DFT results

When AsPSnZn (I212121) is calculated with r2SCAN meta-GGA, the calculated widest gap near the Fermi level is 0.754 eV and the calculated gap between filled and empty levels is 0.754 eV.

We ran HSEsol on P substituting for O (site 3 of 4) in YInO3 (P63cm) (1 in 18) and found that its calculated widest gap near the Fermi level is 1.149 eV, its calculated gap between filled and empty levels is 1.149 eV, its net spin moment of the cell is 1 μB and its largest spin moment on one atom is 0.333 μB. Measurements on undoped YInO3 (P63cm) find a band gap of 3.8 eV (powder, diffuse reflectance edge).

When C7GeSi8 (Amm2) is calculated with CAM-B3LYP, the calculated widest gap near the Fermi level is 3.924 eV and the calculated gap between filled and empty levels is 3.924 eV.

When Ag2GeS2Te (Imm2) is calculated with HSE06 hybrid DFT, the calculated widest gap near the Fermi level is 1.053 eV and the calculated gap between filled and empty levels is 1.053 eV.